- ditantalum carbide (Ta2C) (Pnma): AM05 (remark: doubtful: it includes the strain energy of another functional's geometry) E_form -0.6 eV/atom [experiment: Ta2C (P-3m1): formation enthalpy = -203 kJ/mol (298 K)]
- CuSbSnS4 (Imma), Pb substituting for Sn, 1 in 4: rVV10 (remark: doubtful: it includes the strain energy of another functional's geometry) ΔE_sub 0.5 eV
- chalcopyrite silver thioaluminate (I-42d), In on the Ag site, 1 in 8: DFT (r2SCAN) calculated largest spacing between adjacent energy levels near the Fermi level 0.867 eV, calculated highest occupied to lowest unoccupied eigenvalue gap 0.729 eV [experiment: undoped AgAlS2 (I-42d): band gap = 3.13 eV (single crystal, room-temperature gap)]
- K2Hg2AsSb (P3m1): PET-OMat-S (machine-learned potential) Hill-averaged shear modulus G_H 13.13 GPa, polycrystalline Young's modulus (Hill) 32.54 GPa, c11 64.30 GPa, c12 23.59 GPa, c13 6.20 GPa, c33 21.16 GPa
- As3 B1 Ga2 (100) (I-4m2), 9.4 Å film: DFT (r2SCAN) (remark: doubtful: the gap is so narrow that the bands may be crossed or inverted) calculated band gap E_g 0.1 eV
- Ta2VO6 (P42/mnm): r²SCAN+rVV10 (remark: not the ground state) net magnetization 0.3 Bohr magnetons per atom
- La5CoSn (P4/mmm): DFT (r2SCAN) near-Fermi-level density of states (DOS, window half-width ≈ 0.4 eV) 1.130 states/eV per atom
- C4 Ta1 V2 W1 (P2/m), Mo on the W site, 1 in 4: DFT (PBEsol) near-Fermi-level density of states (DOS, window half-width ≈ 0.4 eV) 0.479 states/eV per atom
- C1 N2 Nb1 Ti2 (I4mm), neutral missing Ti atom (next to 1 C and 5 N), 54-atom cell: DFT (PBEsol) near-Fermi-level density of states (DOS, window half-width ≈ 0.4 eV) 0.328 states/eV per atom
- MgV2Pd9 (P4/mmm), neutral Mg vacancy, 48-atom cell, from the pure elements: DFT (PBEsol) defect formation enthalpy ΔH_f 3.2 eV
- Nb1 O7 Sr2 Ta1 (Amm2): hybrid DFT (HSE06) calculated band gap E_g 4.1 eV
- SnTeS4 (P2/m), sheet, 2 layers: DFT (LDA) calculated band gap E_g 0.6 eV